Formula & Space group & Case & Functional & Atomic volume [Å3/atom] & lab value \\
\hline
Zr$_{2}$Sb & #139 & - & optPBE-vdW & 23.0 & - \\
RuIn$_{3}$ & #136 & +2.4% [110] uniaxial strain & DFT (PBEsol) & 22.2 & - \\
RbCaH2F & P4/mmm & +1.6% uniaxial strain along [100] & N12 & 17.9 & - \\
MgMoRh$_{2}$ & #123 & - & DFT (PBEsol) & 14.5 & - \\
Mg$_{5}$Se$_{4}$Te & #160 & - & vdW-DF & 29.6 & - \\
KRhSSe & #160 & - & DFT (PBEsol) & 21.0 & - \\
4H-Ag & - & -1.2% [11$\bar{2}$0] uniaxial strain & HSE06 hybrid DFT & 17.7 & unstrained Ag (P63/mmc): volume 18.04 Å³/atom (diffraction) \\
Zr$_{3}$S$_{2}$SeTe$_{3}$ & #8 & at a pressure of 6 GPa & rVV10 & 24.5 & - \\
HfTa$_{2}$V$_{3}$N$_{6}$ & #187 & - & r²SCAN+SOC & 9.7 & - \\
CdHgS$_{2}$ & #122 & - & r2SCAN meta-GGA & 25.7 & - \\
Pd$_{9}$Ag$_{2}$Au & #164 & - & PET-OMat-S (machine-learned potential) & 15.9 & - \\
CsRb2ReO4 & I-4 & - & r²SCAN+rVV10 & 21.3 & - \\